| compound | space group | case | method | remark | result | lab value |
|---|---|---|---|---|---|---|
| Sr4Ni3Au6Hg13 | No. 187 | - | DFT-PBE | - | net moment 0.0 μB/atom | - |
| Mo6GaAl | No. 200 | - | DFT-PBE | doubtful: it includes the strain energy of another functional's geometry | energy of formation -0.2 eV/atom | - |
| cubic PbHfO3 | No. 221 | - | DFT-PBEsol | - | volume 14 Å³/atom | PbHfO3 (Pbam): volume = 13.97 Å³/atom (diffraction) |
| CaInAs | No. 189 | - | revPBE | - | density of states at the Fermi level 0.518 states/eV per atom | - |
| GaAlAsSb | No. 156 | (0001) plane strained biaxially by -1.6% | DFT-PBE | - | strain normal to the (0001) plane 0.657 % | - |
| Bi4AsO4I | No. 12 | uniaxial [100] strain of +0.75% | SevenNet-l3i5 (machine-learned potential) | - | energy relative to the unstrained cell 0.222 meV/atom; uniaxial stress, positive in tension 0.443 GPa | - |
| ZrWTe8 | No. 89 | - | PET-OMat-S (machine-learned potential) | - | bulk modulus 25 GPa | - |
| ZrMoS4 | No. 10 | at 8 GPa | optB88-vdW | - | calculated band gap 0.0 eV | - |